Calculated properties

[LAK] MgCd3Te4 in P3m1, +3% uniaxial strain along [11-20]: calculated minimum direct band gap = 1.506 eV
[GGA-PBE] rhombohedral BaAl₂ZrO₆ in R32, rhombohedral, under an applied pressure of 3 GPa: conduction-band effective mass = 1.37 m0
[rigid-ion Morse (force field)] rhombohedral Zn₂SnSiO₆ in R3, rhombohedral, +3% isotropic strain within the (11-20) plane: strain energy = 18.30 meV per atom, average of the two in-plane principal stresses (tension taken as positive) = 8.989 GPa
[PBE+D3(BJ)] trigonal Hf₂SSe₃ in P3m1, trigonal, -1.5% isotropic strain within the (0001) plane (remark: without LO-TO splitting): maximum zone-center phonon frequency (no LO-TO splitting) = 310 1/cm
[GGA-PBEsol] Ga2PAs in P3m1: bulk modulus = 77 GPa
[GGA-PBE] 8H-ZnS, ε_[0001] = +1.5%, uniaxial: calculated E_gap = 2.0 eV; vs lab value: unstrained ZnS (8H, P63mc): band gap 3.83 eV
[r²SCAN] cubic Na₃BiSe₄ in I-43m, cubic: volume = 27 A^3/atom
[GGA-PBE] trigonal Pb₄HgSnSe₆ in P-3m1, trigonal: formation energy per atom = -0.5 eV/atom
[MACE-MPA-0+D3(BJ) (machine-learned potential)] In2Ga2AsBi3 in R3m: lowest optical-branch frequency at the BZ center (negative for an imaginary mode) = 24.23 1/cm
[GGA-PBEsol] orthorhombic TaIrNi in Pnma, orthorhombic (remark: without LO-TO splitting): maximum zone-center phonon frequency (no LO-TO splitting) = 322 1/cm
[rev-vdW-DF2] PdReS2Se2 in P3m1: volume = 20 A^3/atom
[r²SCAN] orthorhombic MgSb₂O₆ in Cmmm, orthorhombic: formation energy per atom = -2.0 eV/atom; vs lab value: MgSb2O6 (P42/mnm): formation enthalpy -1733 kJ/mol, or -1.996 eV per atom (at 298 K, from the Gibbs energy and entropy)
[rSCAN] rocksalt ZrN, ε_[001] = -0.8%, uniaxial: volume = 12 A^3/atom; vs lab value: unstrained ZrN (Fm-3m): volume 11.99 Å³/atom (diffraction)
[r²SCAN] tetragonal TiWRu₂ in P4/mmm, tetragonal, +3% isotropic strain within the (001) plane: density of electronic states g(E) within roughly 0.2 eV on either side of the Fermi level = 0.740 states/eV per atom, ⟨vF⟩ = 3.818 10⁵ m/s
[GGA-PBE] BaPbZr2O6 in Pmm2, -1.5% biaxial strain in the (010) plane: strain energy = 6.001 meV per atom, average of the two in-plane principal stresses (tension taken as positive) = -4.313 GPa
[HSE06@PBE] In2SeS, sheet, +4.8% uniaxial strain along a shortest lattice vector: calculated minimum direct band gap = 2.007 eV